Calculated properties

We ran PBEsol on Os₄Hg₃Si₃ in C2/m and found that its average distance from the Hg site to its 12 nearest neighbors is 3.163 Å.
We ran PET-OMat-S (machine-learned potential) on KInP₂S₇ in C2 and found that its volume per atom is 27.6 Å³/atom. In the lab, KInP2S7 (C2) shows a volume of 24.74 Å³/atom (diffraction).